DFT results

At the DFT (PBE) level, monoclinic AlNbO₄ (-0.5% uniaxial strain along [100]) (remark: doubtful) shows an electron effective mass of 1.38 mₑ. According to DFT (PBEsol), tetragonal WS₂ in P4₂/mnm (on the lattice of SnS2) has a mean distance to the closest neighbouring atom of 2.514 angstrom and a mean distance d_avg of the 6 nearest atoms from the W site of 2.555 angstrom. At the DFT (PBE) level, orthorhombic LiH₂OCl in Cmcm (+0.75% biaxial strain in the (100) plane) shows an electron effective mass of 0.48 mₑ. At the DFT (PBEsol) level, FeCoPd in I4mm shows a net magnetization of 1.58 Bohr magnetons per atom. According to PBE+D3(BJ), an isolated sheet of WMo₂SnTe₈ (+0.75% uniaxial strain in its plane, at right angles to a shortest lattice vector) (remark: doubtful) has a WF of 4.55 eV. According to HSEsol, TiSiC2 in P3m1 has a computed minimum vertical band gap of 2.190 eV. At the DFT (PBE) level, cubic BaZrO₃ (at 3 GPa) shows a lowest zone-centre optic mode frequency (negative when imaginary) of 107.4 cm-1. At the DFT (PBEsol) level, cubic TaVCo₄ in F-43m shows a V/N of 11.6 Å³/atom. At the DFT (PBEsol) level, tetragonal Au₂ZnGeS₄ in I-42m (at 1.5 GPa) (remark: doubtful) shows a unit cell dimension c of 11.56 angstrom. According to DFT-LDA, rhombohedral SrCu₃AuSb₂ in R3m has an electronic DOS in a window of about ±0.2 eV centered on the Fermi energy of 0.285 states/eV per atom. At the DFT (PBEsol) level, PtNiGeSi in Pm shows an electronic DOS in a window of about ±0.2 eV centered on the Fermi energy of 0.364 states/eV per atom. According to DFT (PBEsol), orthorhombic CoNbO₄ in Cmmm has a crystallographic density D_x of 5.952 g/cc, a mean distance to the closest neighbouring atom of 1.907 angstrom, a lattice parameter a of 6.330 angstrom, a unit cell dimension b of 6.404 angstrom, a unit cell dimension c of 2.971 angstrom and a mean distance d_avg of the 6 nearest atoms from the Co site of 1.896 angstrom. According to DFT (r2SCAN), TiNi in Cmcm (on the lattice of ZrNi) has an electronic DOS in a window of about ±0.2 eV centered on the Fermi energy of 0.819 states/eV per atom and an average band velocity magnitude at E_F of 2.552 10⁵ m/s. At the DFT-LDA level, monoclinic Ga₆N₅P in Cm (+3% biaxial strain in the (001) plane) shows a computed band gap of 0.00 eV. At the PBE+D3(BJ) level, cubic B₄SbP₃ in P-43m (+3% biaxial strain in the (110) plane, other dimensions held) shows an electron effective mass of 0.31 mₑ. At the HSEsol level, hexagonal ZrSiC₂ in P6₃mc shows a computed band gap of 1.48 eV. At the DFT (PBEsol) level, monoclinic Ti₃TaNb₂C₆ in P2/m (+1.5% shear strain between [100] and [001]) shows an electronic DOS in a window of about ±0.4 eV centered on the Fermi energy of 0.297 states/eV per atom, a ΔE vs. the undeformed cell of 1.670 meV per atom and a shear stress τ of 3.425 GPa. At the DFT (PBE) level, Ag6STeCl2 in C2 shows a crystallographic density D_x of 5.917 g/cc, a mean distance to the closest neighbouring atom of 2.577 angstrom, a lattice parameter a of 7.124 angstrom, a unit cell dimension b of 7.009 angstrom, a unit cell dimension c of 9.868 angstrom and a β angle of the conventional unit cell of 90.03 °. According to DFT-LDA, rhombohedral ordered Hg₀.₅Zn₀.₅S in R3m (at 6 GPa) has a computed band gap of 0.50 eV. At the WC level, tetragonal Fe₆CoNi in P4/mmm (on the lattice of Fe6PtNi) shows an electronic DOS in a window of about ±0.2 eV centered on the Fermi energy of 0.872 states/eV per atom, a spin polarisation in the vicinity of the Fermi level of -46.55 % and a largest atomic spin magnetic moment of 2.661 Bohr magnetons. At the PET-MAD-S 1.6 (machine-learned potential) level, rhombohedral ZrTa₄W₃C₈ in R3m shows a formation energy from the elements of -0.41 eV atom⁻¹. According to rSCAN, lonsdaleite (C) in P63/mmc has an electron effective mass of 0.37 mₑ. Experiment gives C (diamond, Fd-3m) an electron mass of 0.386 m_e (single crystal, conductivity, time-resolved cyclotron resonance). According to GW (G0W0@PBE), hexagonal GaP has a computed minimum vertical band gap of 2.158 eV. When GaP (P63mc) is measured, the band gap is 2.19 eV (nanostructure, film, 10 K, photoluminescence excitation). At the DFT (PBEsol) level, Li7Mg in P-6m2 (+2.4% biaxial strain in the (0001) plane) (remark: doubtful: the k-mesh, or the interpolation on it, may be too coarse) shows a unit cell dimension c of 4.960 angstrom, a crystallographic density D_x of 0.728 g/cc, a mean distance to the closest neighbouring atom of 3.061 angstrom, a shortest Li nearest-neighbour distance of 3.059 angstrom, a maximum first-shell Li–neighbour separation r_max of 3.132 angstrom and a strain perpendicular to the (0001) plane of -1.416 %. At the DFT (PBEsol) level, anatase (TiO₂) (+2% uniaxial strain along [110], other dimensions held) shows a computed band gap of 2.08 eV. Experiment gives unstrained TiO2 (anatase, I41/amd) a band gap of 3.2 eV (bulk value). According to PBE0@PBE, monoclinic TaNbO₅ in Cm (+2.25% shear strain between [100] and [010]) has a computed band gap of 4.75 eV. At the DFT (PBEsol) level, hexagonal ordered Si₀.₅Ge₀.₅ in P6₃/mmc shows a V/N of 21.2 Å³/atom. At the r2SCAN+rVV10 level, Ca2BiTaO6 in P4/mmm (remark: without LO-TO splitting) shows a highest phonon wavenumber at q = 0 (without LO–TO splitting) of 785 cm-1. At the GFN1-xTB (tight binding) level, trigonal Al₃PAs₂ in P3m1 (+0.5% biaxial strain in the (11-20) plane) shows a ΔE vs. the undeformed cell of 0.436 meV per atom and a mean biaxial stress (tension positive) of 0.638 GPa. According to MACE-MPA-0 (machine-learned potential), tetragonal Fe₂Co₃Ni₃ in P4mm (+1% uniaxial strain along [001], other dimensions held) has a ΔE vs. the undeformed cell of 0.849 meV per atom and a uniaxial stress σ (positive in tension) of 2.419 GPa. At the DFT (PBE) level, orthorhombic MoCr₂Sn₆ in C222 (remark: not the ground state) shows an electronic DOS in a window of about ±0.2 eV centered on the Fermi energy of 0.737 states/eV per atom, a spin polarisation in the vicinity of the Fermi level of 28.20 % and a largest atomic spin magnetic moment of 2.941 Bohr magnetons. At the DFT (PBE) level, trigonal ordered Mg₀.₅Zn₀.₅O in P3m1 shows an electron effective mass of 0.25 mₑ.